Simulation summary

AsSb3STe5 (space group R3m) | HSE06 | computed minimum direct band gap: 0.628 eV | hole conductivity effective mass (directional harmonic mean): 0.157 m₀
CaZrSn2O7 (space group C2) | HSE06 | computed minimum direct band gap: 4.667 eV
CsLiSnBr4Cl2 (space group C2), (001) plane strained biaxially by -2% | DD-RSH-CAM | computed minimum direct band gap: 5.396 eV
Rb2CuAuC4 (space group Pmmm), at 1 GPa | GW (G₀W₀@HSE06) | computed minimum direct band gap: 3.567 eV
ordered Mg0.25Zn0.75Te (space group P3m1) | evGW0@r2SCAN | computed minimum direct band gap: 2.707 eV; vs observed: Mg0.25Zn0.75Te (alloy, F-43m): band gap = 2.4 eV (UV-vis-NIR transmittance)
alpha-B (space group R-3m), under 2.5 GPa pressure | PBEsol | computed minimum direct band gap: 1.608 eV; vs observed: B (amorphous): smallest direct gap = 1.38 eV (film, from spectral dependence of imaginary permittivity, optical constants)
MgSc2Se2Te2 (space group P1), with the lattice vectors of MgGa2Se2Te2 | DD-RSH-CAM | computed minimum direct band gap: 2.914 eV
B4P3Sb (space group Amm2), uniaxial [001] strain of -0.75% | PBEsol | computed minimum direct band gap: 0.469 eV
ScGaAl3N5 (space group Imm2) | r2SCAN | computed minimum direct band gap: 3.053 eV
ordered In0.5Ga0.5N (space group R-3m), (10-10) plane strained biaxially by +0.8% | N12 | computed minimum direct band gap: 0.748 eV; vs observed: In0.5Ga0.5N (alloy, wurtzite, P63mc): band gap = 1.75 eV (film, 295 K, optical absorption)
Al3GaSb2Bi2 (space group Fmm2), uniaxial [010] strain of -1% | PBEsol (remark: doubtful: the gap is so narrow that the bands may be crossed or inverted) | computed minimum direct band gap: 0.106 eV
Cs2NaInH6 (space group Fm-3m) | evGW@r2SCAN | computed minimum direct band gap: 4.178 eV
InAl3P2Sb2 (space group R3m), (0001) plane strained biaxially by +0.5% | r2SCAN+D4+SOC | computed minimum direct band gap: 0.723 eV
Ga6PAs2Sb3 (space group P3m1) | HISS+SOC (remark: doubtful: the gap is so narrow that the bands may be crossed or inverted) | computed minimum direct band gap: 0.087 eV
HgAl4As4Se (space group R3m) | HSE06 | computed minimum direct band gap: 1.908 eV
GaAl2B2As5 (space group R3m) | optB88-vdW | computed minimum direct band gap: 0.196 eV